{"formula": "FePtNi", "sg": "C2, monoclinic", "xc": "DFT (PBEsol)", "longitudinal speed of sound in a polycrystal [km/s]": 5.038, "transverse speed of sound in a polycrystal [km/s]": 2.539, "elastic Debye temperature [K]": 365.8}
{"formula": "SrMgSi(100)", "sg": "Pnma, orthorhombic", "case": "15.5 Å film", "xc": "CHGNet 0.3.0+D3(BJ) (machine-learned potential)", "surface energy [J/m2]": 0.83}
{"formula": "Pt7PdGe3Si5", "sg": "Pm, monoclinic", "case": "neutral Pd_Ge (next to 2 Ge, 2 Pd and 4 Pt), 32-atom cell, from the pure elements", "xc": "DFT (r2SCAN)", "defect formation energy [eV]": 0.09}
{"formula": "Zr2Ta3Si4(010)", "sg": "P2_1/c, monoclinic", "case": "13.6 Å film", "xc": "DFT (PBEsol)", "surface energy [J/m2]": 2.76}
{"formula": "BiRhO3", "sg": "Pnma, orthorhombic", "xc": "DFT (PBEsol)", "calculated band gap [eV]": 0.32, "experiment": "band gap = 1.3 eV (powder, diffuse reflectance)"}
{"formula": "Co4Pt6Ni2Cu3Au", "sg": "P1, triclinic", "xc": "DFT (r2SCAN)", "remark": "doubtful: it includes the strain energy of another functional's geometry", "energy of mixing from Co2Pt3NiCu2 and Co2Pt3NiAu2 in the C2/m structure [meV/atom]": 1.962}
{"formula": "Nb2V2C3", "sg": "C2/m, monoclinic", "xc": "r2SCAN+SOC", "remark": "doubtful: it includes the strain energy of another functional's geometry", "energy of formation [eV/atom]": -0.71}
{"formula": "Ca2Ag6Zn", "sg": "P-3m1", "xc": "hybrid DFT (HSE06)", "remark": "doubtful", "density of states within about 0.2 eV of the Fermi level [states/eV per atom]": 0.196}
{"formula": "TiMo6Al", "sg": "C2/m", "xc": "hybrid DFT (HSE06)", "density of states within about 0.4 eV of the Fermi level [states/eV per atom]": 0.573}
{"formula": "BeOsSi", "sg": "I4mm", "case": "(100) surface, 8.9 Å film", "xc": "DFT (PBEsol)", "work function [eV]": 4.59}
{"formula": "SrMgZnGa2", "sg": "I-4m2, tetragonal", "case": "Cd_Ga, 1 in 10", "xc": "GAM", "remark": "doubtful: it includes the strain energy of another functional's geometry", "substitution energy [eV]": 0.56}
{"formula": "Hf3Ti2Pt3", "sg": "P6_3/mcm, hexagonal", "xc": "v2-sregTM", "density of states within about 0.4 eV of the Fermi level [states/eV per atom]": 0.904}
{"formula": "Na2GeSe3", "sg": "P2_1/c, monoclinic", "case": "Br_Se (site 2 of 3), 1 in 24", "xc": "DFT (LDA)", "net spin moment of the cell [μB]": 0.998, "largest spin moment on one atom [μB]": 0.138}
{"formula": "NaLiN6", "sg": "P2/m, monoclinic", "xc": "BLYP+D3", "hole mass (harmonic mean over directions) [m_e]": 2.181}
{"formula": "Sc5RhPd4", "sg": "P4/mmm, tetragonal", "xc": "r2SCAN+SOC", "density of states within about 0.4 eV of the Fermi level [states/eV per atom]": 0.626}
{"formula": "Pb3SnS3Se", "sg": "R3m", "xc": "r2SCAN+SOC", "remark": "doubtful: it includes the strain energy of another functional's geometry", "energy of formation [eV/atom]": -0.52}
{"formula": "Zr2IrNi3Si4", "sg": "P-4m2, tetragonal", "case": "Ta_Zr, 1 in 8", "xc": "DFT (LDA)", "remark": "doubtful: it includes the strain energy of another functional's geometry", "substitution energy [eV]": 1.99}
{"formula": "Ta11W(010)", "sg": "Cmmm, orthorhombic", "case": "6.9 Å film", "xc": "HISS", "calculated band gap [eV]": 0.00}
{"formula": "Ge2Bi2Se5", "sg": "Cm, monoclinic", "xc": "hybrid DFT (HSE06)", "remark": "doubtful: it includes the strain energy of another functional's geometry", "energy of formation [eV/atom]": -0.26}
{"formula": "PdNi4In", "sg": "F-43m", "case": "Al substituting for In, 1 in 4", "xc": "DFT (r2SCAN)", "lattice constant a [Å]": 6.680, "mean distance from the doped site to its 16 nearest neighbours [Å]": 2.766, "change in volume per atom [%]": -1.550}
{"formula": "VW2Cr3", "sg": "P4/mmm, tetragonal", "xc": "vdW-DF-cx", "remark": "doubtful: it includes the strain energy of another functional's geometry", "energy of formation [eV/atom]": -0.02}
{"formula": "Ru3Pt", "sg": "P6_3/mmc, hexagonal", "case": "Cu_Ru, 1 in 18", "xc": "r2SCAN+SOC", "remark": "doubtful: it includes the strain energy of another functional's geometry", "substitution energy [eV]": 0.27}
{"formula": "Rh4CoNi5(110)", "sg": "C2/m, monoclinic", "case": "10.5 Å film", "xc": "DFT (r2SCAN)", "density of states within about 0.2 eV of the Fermi level [states/eV per atom]": 0.991, "spin polarisation near the Fermi level [%]": -60.23, "largest spin moment on one atom [μB]": 2.240}
{"formula": "Zr4ZnIn", "sg": "C2/m", "case": "(110) surface, 3.6 Å film", "xc": "hybrid DFT (HSE06)", "remark": "doubtful", "density of states within about 0.2 eV of the Fermi level [states/eV per atom]": 0.615}